First-principles data

At the r²SCAN level, CaLaAl2O5F (space group Pmma) shows an energy of formation of -3.55 eV/atom.
According to r²SCAN, B2 ScRh (space group #221) has an energy of formation of -1.07 eV/atom. In experiments on it, the formation enthalpy is -189 kJ/mol, or -0.9794 eV/atom (powder, direct synthesis calorimetry).
At the r2SCAN+rVV10 level, Sr3Sc2O5Te (space group #123) shows an energy of formation of -3.27 eV/atom.
According to r2SCAN+rVV10, In2TeSe2 (space group C2) has an energy of formation of -0.55 eV/atom.